We ran PET-OMat-S (machine-learned potential) on an In_Sn center (next to 1 Ge and 3 Si) in Sn₂GeSi (R3m) (site fraction 1/14) and found that its ΔE_sub is 0.29 eV.
We ran GGA-PBE on the (112̄0) face of Cd₂MgO₃ (P3m1) (3.5 Å thick film) and found that its electron affinity χ is 3.84 eV.
When a neutral Hᵢ center in Au₂La (Imma) (supercell size: 24 atoms) is calculated with SCAN, the near-Fermi-level density of states (DOS, window half-width ≈ 0.4 eV) is 0.643 states/eV per atom.
When As substituting for O (site 3 of 3) in Sn3GeO8 (Immm) (1 in 16) is calculated with r2SCAN+D3(BJ) (remark: doubtful: it includes the strain energy of another functional's geometry), the ΔE_sub is 7.44 eV.
When a neutral Hᵢ center in cadmium gallate spinel (relative to the pure elements, supercell of 28 atoms) is calculated with PW91 (remark: doubtful: it includes the strain energy of another functional's geometry), the formation enthalpy is 1.44 eV.
When the (010) face of calcium fluoride (CaF₂) (Pnma) (7.3 Å thick film) is calculated with HSE06@PBE, the electron affinity χ is 1.13 eV.
When silicon dioxide (SiO₂) (Fd3̄m) is calculated with SevenNet-0 (machine-learned potential), the volume per atom is 17.3 Å3/atom. As measured, SiO2 (Fd-3m) has a volume of 15.04 Å³/atom (diffraction).
We ran vdW-DF-cx on a neutral Vac_Pb center (next to 3 Br and 3 I) in Pb₂BrI₃ (P3m1) (relative to the pure elements, supercell of 24 atoms) (remark: doubtful: it includes the strain energy of another functional's geometry) and found that its formation enthalpy is 3.78 eV.
We ran GGA-PBEsol on Al₁₁La₃ (C2/m) and found that its near-Fermi-level density of states (DOS, window half-width ≈ 0.4 eV) is 0.377 states/eV per atom.
When the (110) face of InYN₂ (P4/mmm) (9.5 Å thick film) is calculated with LDA (remark: doubtful), the near-Fermi-level density of states (DOS, window half-width ≈ 0.2 eV) is 0.058 states/eV per atom.
We ran GGA-PBEsol on the (100) face of ZnCd₂Te₃ (Imm2) (8.9 Å thick film) and found that its E_vac − E_VBM is 5.25 eV.
When the (0001) face of A-lanthana (18.5 Å thick film) is calculated with PBE+D3(BJ), the E_vac − E_VBM is 5.54 eV.
When V₃B₂ (P4/mbm) is calculated with LDA, the near-Fermi-level density of states (DOS, window half-width ≈ 0.2 eV) is 0.363 states/eV per atom.
When a Co_Ru center (next to 3 Pt and 9 Ru) in PtRhRu₂ (P3m1) (with 25% cobalt) is calculated with GGA-PBE, the near-Fermi-level density of states (DOS, window half-width ≈ 0.4 eV) is 1.241 states/eV per atom, the spin polarization near the Fermi level is -5.28 %, the net μ_spin per cell is 2.021 μB and the largest local spin magnetic moment μ_spin is 1.641 μB.
When Zn₂MgCdS₃Se (Cm) is calculated with LDA (remark: doubtful: it includes the strain energy of another functional's geometry), the ΔE_mix vs. R3m CdZn₃S₃Se and R3m CdMg₃S₃Se is 5.658 meV atom⁻¹.
We ran LDA on a N_O center (site 1 of 2) in Y₄AsO₄Cl (P2/m) (with 25% nitrogen) and found that its computed highest occupied to lowest unoccupied eigenvalue gap is 0.000 eV.
We ran GGA-PBE on the (11-20) surface of PbSnSeTe (R3m) (8.7 Å film) (remark: doubtful: it includes the strain energy of another functional's geometry) and found that its surface formation energy is 0.22 J/m².
When an ultrathin sheet of NiPS₄ (C2/m) (2-layer) is calculated with r2SCAN+rVV10, the computed bandgap is 0.00 eV.
When the (100) face of zinc metasilicate (ZnSiO₃) (C2/m) (17.8 Å thick film) is calculated with MACE-MPA-0 (machine-learned potential), the surface formation energy is 1.44 J/m².
When PbSi₄C₅ (R3m) is calculated with GGA-PBE, the unit-cell edge length a is 3.220 Å and the c is 39.96 Å.
When the (010) face of MoW₂GeSi₅ (Cm) (6.8 Å thick film) is calculated with GGA-PBEsol, the surface formation energy is 2.40 J/m².
We ran GGA-PBE on Cd4TeS3 (P-43m) and found that its aggregate shear-wave velocity V_S is 1.790 km s⁻¹ and its elastic Debye temperature θ_D is 196.3 K.
When the (110) surface of AuGaAl (F-43m) (6.5 Å film) is calculated with PET-OMat-S (machine-learned potential), the surface formation energy is 0.84 J/m².
When an ultrathin sheet of Pt₃SSe₅ (Cm) (2-layer) is calculated with PBE+D3(BJ), the computed bandgap is 0.31 eV.
We ran r²SCAN on the (100) surface of Cd4ZnTe5 (Imm2) (9.2 Å film) and found that its E_vac − E_VBM is 5.57 eV.
When Sn substituting for As (site 2 of 5) in In4Ga2PAs5 (P3m1) (1 in 15) is calculated with LAK (remark: doubtful: the moment doesn't fit the electron count, so bands are partly filled on this k-mesh), the net μ_spin per cell is 0.748 μB and the largest local spin magnetic moment μ_spin is 0.233 μB.
We ran PBE+D3(BJ) on Bi₄SeTe₅ (P2/m) and found that its unit-cell edge length a is 7.496 Å, its cell length b is 4.330 Å, its c is 10.40 Å, its theoretical density is 7.857 g/cm3, its mean nearest-neighbor separation is 3.068 Å and its conventional unit cell angle β is 103.4 °.
We ran GGA-PBEsol on an O_N center in Ga₂NP (R3m) (site fraction 1/7) and found that its unit-cell edge length a is 3.590 Å, its c is 17.33 Å and its atomic volume change ΔΩ/Ω_0 is 2.564 %.
We ran rev-vdW-DF2 on ZrHfN₂Cl₂ (C2/m) and found that its direction-averaged hole mass m_h (harmonic mean) is 0.953 mₑ.
We ran r²SCAN on CsCl-type AuMg and found that its unit-cell edge length a is 3.267 Å. In experiments on it, a = 3.266 Å (CsCl type (B2)).
When InAgRb₂Br₅Cl (I4mm) is calculated with PET-MAD-S 1.6 (machine-learned potential) (remark: doubtful: the cell and its end members may not have kept one structure), the ΔE_mix vs. Fm3̄m Rb₂AgInBr₆ and Fm3̄m Rb₂AgInCl₆ is 2.375 meV atom⁻¹.
When a sheet of SnGeSe2 (P21/m) (2 layers) is calculated with LDA, the computed bandgap is 0.62 eV.